First-principles data

crystal	symmetry	system	functional	result	experiment
zinc-blende AlSb	-	-	r²SCAN	computed Kane energy of the transition across the least direct gap 18.22 eV	-
CoCu6Ga3	P4/mmm	(105) surface	r²SCAN	surface energy 1.37 J/m2	-
Ca3SrCl8	Pm-3m	(110)-oriented surface	r²SCAN	surface energy 0.32 J/m2	-
CdCu2GeO4	Pmn2_1	(010)-oriented surface	r²SCAN	surface energy 0.32 J/m2	-
Nb2TaAcLa2O12	Cmc2_1	-	r²SCAN	density 7.08 g/cm³; energy above competing phases 23 meV/atom; cohesive energy 7.12 eV/atom	-
luzonite-type Ga3InN4	-	temperature: 300	Boltzmann equation in PET-MAD, on a structure that the potential relaxed and DFT didn't	mean lattice thermal conductivity at 300 K by the Boltzmann equation in a learned potential 93.00 W/(m K); lattice thermal conductivity in its best direction at 300 K by the Boltzmann equation in a learned potential 93.00 W/(m K); lattice thermal conductivity in its worst direction at 300 K by the Boltzmann equation in a learned potential 93.00 W/(m K); ratio of the best direction's lattice thermal conductivity to the worst's at 300 K by the Boltzmann equation in a learned potential 1.00; mean lattice thermal conductivity with one isotope of each element at 300 K by the Boltzmann equation in a learned potential 105.20 W/(m K); mean width of the phonons, as a share of their frequency, at 300 K by the Boltzmann equation in a learned potential 0.20 %	In0.25Ga0.75N (alloy, P63mc): thermal conductivity = 2.8 W/(m K) (film, 608 nm, 295 K, time-domain thermoreflectance)
Y2O5C	Cmcm	-	r²SCAN	shear modulus 57 GPa; Young's modulus 151 GPa	-
ZnLa2Sb4	P-4m2	-	GGA-PBEsol	density 7.16 g/cm³; energy above competing phases -41 meV/atom; states at Fermi level 0.36 per eV per atom	-